DFT results

crystal; space group; system; theory; result; experiment
trigonal PbCa3I8; P-3m1; -; PBE+D3(BJ); "density 4.640 g/cm³; mean distance to the nearest neighbour 3.134 Å; lattice constant a 8.956 Å; lattice constant c 6.918 Å; mean distance from Pb to its 6 nearest neighbours 3.220 Å; mean distance from Ca to its 6 nearest neighbours 3.126 Å"; -
hexagonal ScH2Cl(11-20) surface; P6/mmm; 5.4 Å thick film; PET-OMat-S (machine-learned potential); surface energy 0.5 J/m²; -
manganese aluminium boride MAB phase; -; -; r2SCAN meta-GGA; "density of states within about 0.4 eV of the Fermi level 0.515 states/eV per atom; spin polarisation near the Fermi level -39.67 %; largest spin moment on one atom 2.355 μB"; ordered moment = 0.71 μB (for Mn, at 1.6 K, by neutron diffraction)
orthorhombic BiAlNi2; Pmn2_1; -; r2SCAN meta-GGA; density of states within about 0.4 eV of the Fermi level 0.473 states/eV per atom; -